Calculated properties

## CaGa2SiN4 in I-42m, (100) surface, 12.3 Å film
r2SCAN+rVV10 results
E_vac − E_CBM: 4.86 eV

## HfNb2B4 in Immm, orthorhombic, neutral boron monovacancy (VB) (3-fold site), 35-atom host supercell, chemical potentials taken from the elemental phases
PBEsol results
formation enthalpy: 2.88 eV

## NaBTiO4 in I-4, tetragonal
BLYP results
calculated minimum direct band gap: 4.190 eV

## Hf2VS4Se2 in C2/m, monoclinic, two-dimensional crystal, 2-layer
r2SCAN+rVV10 results
density of states within about 0.2 eV of the Fermi energy: 0.175 states/eV per atom
spin polarization around the Fermi energy: 81.54 %
maximum local spin moment: 1.159 μ_B

## SeS in P2_12_12_1, orthorhombic, chlorine-on-sulfur substitution (ClS) (site 2 of 2), 1 in every 16 substituted
rVV10 results
substitutional energy: 0.27 eV

## Tl2ReCl2Br4 in C2/m
SevenNet-0 (machine-learned potential) results
remark: not the ground state; doubtful: it relaxed to a cell whose proportions differ from the given one's by over 8%; without LO-TO splitting
ω_max(Γ): 267 cm⁻¹

## La2AgBi in P4/mmm, tetragonal, neutral silver-on-lanthanum antisite (AgLa), simulation box of 32 atoms
PBEsol results
density of states within about 0.4 eV of the Fermi energy: 0.826 states/eV per atom

## In3AlN4 in R-3m, rhombohedral
PBEsol results
V/N: 11.5 Å³/atom

## α-Bi2Se3, sodium-on-bismuth substitution (NaBi), 1 in every 14 substituted
LDA results
remark: doubtful: it includes the strain energy of another functional's geometry
substitutional energy: 0.17 eV

## Ca2Rh4NiB4 in Fmmm
TM results
density of states within about 0.4 eV of the Fermi energy: 0.189 states/eV per atom

## Hf3Ta2S2Se8 in P1
HISS results
density of states within about 0.4 eV of the Fermi energy: 0.216 states/eV per atom

## SrCaCo4Ga3B in C2, monoclinic
MACE-MPA-0 (machine-learned potential) results
remark: doubtful: the cell and its end members may not have kept one structure
mixing enthalpy with respect to F222 SrCaCo4Ga4 and F222 SrCaCo4B4: 2.500 meV/atom

## Pd7BiTe2 in I4/mmm
PBEsol results
lowest q = 0 optical phonon frequency ν_opt (minus sign if imaginary): 39.88 cm⁻¹

## Ta2Te2Se, neutral selenium monovacancy (VSe) in a sheet, simulation box of 30 atoms
PBEsol results
remark: doubtful
work function: 4.69 eV

## Fe3Ni in R-3m, (0001) surface, 6.5 Å film
LDA results
density of states within about 0.2 eV of the Fermi energy: 1.209 states/eV per atom
spin polarization around the Fermi energy: -55.54 %
maximum local spin moment: 2.815 μ_B

## BaPd2Bi3 in R-3m, rhombohedral, neutral barium monovacancy (VBa), 24-atom host supercell, chemical potentials taken from the elemental phases
LDA results
remark: doubtful: it includes the strain energy of another functional's geometry
formation enthalpy: 4.35 eV

## rhombohedral BiAlO3 in R3c, rhombohedral
r2SCAN results
cell length a: 5.373 Å
lattice constant c: 13.36 Å
experiment: a = 5.375, c = 13.391 Å (powder)

## PdNb2S4Se2 in C2/m, monoclinic, two-dimensional crystal, 2-layer
rVV10 results
work function: 5.48 eV

## Ni3Zn4 in P6_3/m, hexagonal, neutral carbon interstitial defect (C_i), Ni-rich case, periodic cell with 28 atoms
PBEsol results
formation enthalpy: 2.07 eV

## Pt2Zn3Sn2 in P6_3/mmc, hexagonal
MS0 results
density of states within about 0.4 eV of the Fermi energy: 0.267 states/eV per atom

## Ba4Al4P4ON in Cmmm, orthorhombic
r2SCAN-L results
V/N: 24.2 Å³/atom

## K2NaLiTe2 in P-4m2, tetragonal
r2SCANh results
calculated largest energy gap near the Fermi level: 3.302 eV
calculated highest occupied to lowest unoccupied eigenvalue gap: 3.302 eV

## Mg2NiO3 in P-3m1, neutral O vacancy (next to 3 Mg and 3 Ni), 54-atom cell
BEEF-vdW results
total magnetic moment per cell: 16 μ_B
maximum local spin moment: 1.552 μ_B

## La2Ag3InAl4 in P-4m2, tetragonal, lithium-on-silver substitution (LiAg) (5-fold site), 1 in every 12 substituted
HSE06 results
density of states within about 0.4 eV of the Fermi energy: 0.386 states/eV per atom

## Ca2CoWO6 in Fm-3m, cubic
PET-OMat-S (machine-learned potential) results
Voigt-Reuss-Hill Poisson ratio ν_VRH: 0.310
polycrystalline longitudinal sound velocity: 6.458 km s⁻¹
aggregate shear-wave velocity V_S: 3.386 km s⁻¹
elastic Debye temperature θ_D: 487.5 K

## Sc3SiSe2 in C2/c, monoclinic, neutral scandium monovacancy (VSc) (site 2 of 2), simulation box of 36 atoms
r2SCAN results
average outward relaxation of the first-neighbor shell around the defect: 0.011 Å
largest displacement of a host atom: 0.074 Å

## In2PAs in Cm, monoclinic, (010)-oriented surface, 10.6 Å thick film
PBEsol results
E_vac − E_CBM: 4.15 eV

## Mg3MnN3 in P3, trigonal, neutral magnesium-on-manganese antisite (MgMn), simulation box of 42 atoms
N12-SX results
calculated largest energy gap near the Fermi level: 1.613 eV
calculated highest occupied to lowest unoccupied eigenvalue gap: 0.000 eV
total magnetic moment per cell: 1 μ_B
maximum local spin moment: 1.717 μ_B

## CdS in P4_2/mnm, tetragonal, (110)-oriented surface, 12.5 Å thick film
LDA results
remark: doubtful: it includes the strain energy of another functional's geometry
surface energy σ: 1.19 J m⁻²

## HfZr5Ru4 in P4/mmm, tetragonal, (110)-oriented surface, 4.6 Å thick film
TASK results
remark: doubtful
density of states within about 0.2 eV of the Fermi energy: 0.685 states/eV per atom

## Hf3NbN4 in R-3m, (11-20) surface, 6.3 Å film
HISS results
remark: doubtful: it includes the strain energy of another functional's geometry
surface energy σ: 2.82 J m⁻²

## W2SnS4Se2 in Cm, monoclinic
r2SCAN+D3(BJ) results
calculated band-gap energy: 0.49 eV